PET-OMat-S (machine-learned potential) run on trigonal PtPd2NiSi2 (P3m1, #156) (remark: without LO-TO splitting) finished: highest Γ-point phonon frequency = 343 cm^-1
PET-MAD-S 1.6 (machine-learned potential) run on trigonal Ti3W3Al2C4 (P-3m1, #164) (remark: without LO-TO splitting) finished: highest Γ-point phonon frequency = 653 cm^-1
PET-MAD-S 1.6 (machine-learned potential) run on Zr2CSn MAX phase (P63/mmc) (remark: without LO-TO splitting) finished: highest Γ-point phonon frequency = 542 cm^-1
r²SCAN run on rock-salt VC (Fm-3m) (remark: without LO-TO splitting) finished: highest Γ-point phonon frequency = 535 cm^-1
PET-OMAD-S (machine-learned potential) run on cubic perovskite MgTiO3, P = 8 GPa (remark: without LO-TO splitting) finished: highest Γ-point phonon frequency = 691 cm^-1 [observed: MgTiO3 (R-3) at ambient pressure: highest zone-centre phonon 714 cm⁻¹ (powder, 293 K, Raman spectroscopy)]
CHGNet 0.3.0 (machine-learned potential) run on SnGeSiO6 (P2) (remark: without LO-TO splitting) finished: highest Γ-point phonon frequency = 1000 cm^-1
SevenNet-l3i5 (machine-learned potential) run on orthorhombic Na2KSe3 (Amm2, #38) (remark: without LO-TO splitting) finished: highest Γ-point phonon frequency = 242 cm^-1
PET-MAD-S 1.6 (machine-learned potential) run on Ga2CS (R-3m) (remark: without LO-TO splitting) finished: highest Γ-point phonon frequency = 479 cm^-1
GGA-PBEsol run on cubic Ba2ZrSnO6 (Fm-3m, #225), sheared by +1.2% between the [001] and [110] axes (remark: without LO-TO splitting) finished: highest Γ-point phonon frequency = 770 cm^-1
r²SCAN run on monoclinic Cs2AuCuO2 (C2/m, #12) (remark: without LO-TO splitting) finished: highest Γ-point phonon frequency = 608 cm^-1
GGA-PBE run on cubic LiZnF3 (Pm-3m, #221) (remark: without LO-TO splitting) finished: highest Γ-point phonon frequency = 643 cm^-1
LDA run on Li2O (Pn-3m) (remark: without LO-TO splitting) finished: highest Γ-point phonon frequency = 782 cm^-1 [observed: Li2O (antifluorite, Fm-3m): highest zone-centre phonon 520 cm⁻¹ (powder, Raman spectroscopy)]
MACE-MPA-0 (machine-learned potential) run on tetragonal MoGeHf (I4mm, #107) (remark: without LO-TO splitting) finished: highest Γ-point phonon frequency = 200 cm^-1
PET-OMat-S (machine-learned potential) run on tetragonal CuInV2O6 (P4/mmm, #123) (remark: without LO-TO splitting) finished: highest Γ-point phonon frequency = 786 cm^-1
MACE-MPA-0 (machine-learned potential) run on monoclinic CrBiMoSb3 (Pm, #6) (remark: without LO-TO splitting) finished: highest Γ-point phonon frequency = 225 cm^-1
GGA-PBE run on rhombohedral Li2ZrTeO6 (R3, #146), (0001) biaxial strain, ε = +0.8% (remark: without LO-TO splitting) finished: highest Γ-point phonon frequency = 763 cm^-1
r²SCAN run on orthorhombic NbHfO4 (Cmmm, #65) (remark: without LO-TO splitting) finished: highest Γ-point phonon frequency = 774 cm^-1
GGA-PBEsol run on MnP-type NiSi (Pnma, #62) (remark: without LO-TO splitting) finished: highest Γ-point phonon frequency = 410 cm^-1 [observed: NiSi (Pnma): highest zone-centre phonon 398 cm⁻¹ (film, Raman scattering at room temperature)]
GGA-PBEsol run on Ba2BiTaO6 (Pmm2) (remark: without LO-TO splitting) finished: highest Γ-point phonon frequency = 775 cm^-1
r²SCAN run on Si2CGe (I-42d), -1% biaxial strain in the (001) plane (remark: without LO-TO splitting) finished: highest Γ-point phonon frequency = 709 cm^-1
PBE+D3(BJ) run on WMoSe4 (P-6m2), -2.25% uniaxial strain along [0001] (remark: without LO-TO splitting) finished: highest Γ-point phonon frequency = 350 cm^-1
PBE+D3(BJ) run on orthorhombic In2GaSb2As (Imm2, #44) (remark: without LO-TO splitting) finished: highest Γ-point phonon frequency = 238 cm^-1
PBE+rVV10L run on AgBr (Fm-3m), on the lattice of AgCl (remark: without LO-TO splitting) finished: highest Γ-point phonon frequency = 122 cm^-1 [observed: unstrained AgBr (rock-salt, Fm-3m): zone-centre TO phonon 79.6 cm⁻¹]
GGA-PBEsol run on trigonal SiSe2 (P3121, #152) (remark: without LO-TO splitting) finished: highest Γ-point phonon frequency = 430 cm^-1 [observed: SiSe2 (bulk chain structure of edge-sharing tetrahedra, Ibam): highest zone-centre phonon 515 cm⁻¹ (Raman)]